Calculated properties

At the r2SCAN+rVV10 level, CuAlCl4 in P-42c shows a volume per atom of 23.4 Å^3/atom. Measurements on CuAlCl4 (Pna21) find a volume of 25.06 Å³/atom (293 K, diffraction).
According to r2SCAN+rVV10, the neutral Va_Se defect in Sr4MgSiTe2Se in P4/nmm (μ_Se at the Se-rich limit) has an E_form of 5.21 eV.
At the DFT-r2SCAN level, the lanthanum hafnium nitride LaHfN2 in R-3m shows a rigidity modulus of 114 GPa and a tensile modulus of 284 GPa.
According to DFT-r2SCAN, intermetallic LiLaNi in P-62m has a crystallographic density Dx of 5.51 g/cm3, an energy relative to the most stable decomposition products of 80 meV/atom, an atomization energy per atom of 3.48 eV/atom and an electronic density of states at the Fermi level N(EF) of 0.56 per eV per atom.
According to DFT-r2SCAN, CuRu2S2Cl in I4/mmm has an enthalpy of formation of -0.46 eV/atom.
At the DFT-r2SCAN level, the (10-3) surface of Ti3BN in P21/m shows a γ_surf of 2.43 J m-2.
At the r2SCAN+rVV10 level, the sodium zirconium indium nitride Na4Zr4In3N2 in P3m1 shows a crystallographic density Dx of 4.84 g/cm3, an energy relative to the most stable decomposition products of 72 meV/atom, an atomization energy per atom of 4.28 eV/atom and an electronic density of states at the Fermi level N(EF) of 0.45 per eV per atom.
At the DFT-HSE06 level, SrB2O4 in Pbcn shows a calculated energy gap of 6.84 eV.
At the DFT-r2SCAN level, the (11-1) surface plane of lead yttrium tantalum oxide PbY8Ta3O21 in C2 shows a γ_surf of 1.20 J m-2.
According to r2SCAN+rVV10, the strontium beryllium iodide SrBeI4 in I4_1/amd has a bulk modulus K of 22 GPa.
At the r2SCAN+rVV10 level, Na4MgGa2SnO8 in P2/m shows a volume per atom of 10.6 Å^3/atom.
At the DFT-PBEsol level, MAB phase Mo2AlB2 shows a bulk modulus K of 251 GPa.
According to DFT-r2SCAN, the (102) surface of Ba2MgTe3 in Pnma has a γ_surf of 0.48 J m-2.
According to DFT-r2SCAN, intermetallic Hf2TiCo2Hg2 in I4/mmm has a rigidity modulus of 41 GPa and a tensile modulus of 109 GPa.
According to DFT-r2SCAN, the (110) surface plane of yttrium copper oxide YCu3O4 in Pm-3n has a meta-GGA (r2SCAN) adsorption energy for *H of -1.50 eV.
At the an optimally tuned hybrid (PBE-based) level, ZB GaAs shows a tuned short-range exact-exchange mixing parameter of 25.3 % and a spread Ω of the Wannier function used in the optimal tuning of 3.67 Å².
At the learned potential, on a structure that it relaxed and DFT didn't level, the (013) surface plane of yttrium germanide Y2Ge5 in Pmmn (slab: large) shows an O adsorption energy from a machine-learned potential (geometry optimized with that potential, not DFT) of -1.31 eV.
According to GW (G₀W₀@r2SCAN), T2-MgAl2C2 in P-3m1 has a calculated energy gap of 2.74 eV.
At the r2SCAN+rVV10 level, the (10-10) surface of SiBCP in P3m1 (remark: may be polar) shows a γ_surf of 2.04 J m-2.
According to DFT-r2SCAN, the scandium titanium carbide Sc3TiC2 in P6_3/mmc has a volume per atom of 16.2 Å^3/atom.
According to DFT-r2SCAN, KLa2InO5 in I4/mcm has a volume per atom of 16.4 Å^3/atom.
At the r2SCAN, against HSE06's band edges level, the N_O defect in o-HfO2 in Pca2_1 shows a classical capture barrier of 1.91 eV and a peak position of the acceptor luminescence band of 3.17 eV.
According to DFT-HSE06, the cadmium zinc selenide Cd2ZnSe3 in Cc has a volume per atom of 26.9 Å^3/atom.
At the r2SCAN+U level, the magnesium nickel oxide Mg4NiO5 in Fdd2 (remark: the magnetic order is undecided) shows a maximum atomic magnetic moment μ_max of 1.67 Bohr magnetons and a min(E_non-FM) − EFM of -1 meV per magnetic atom.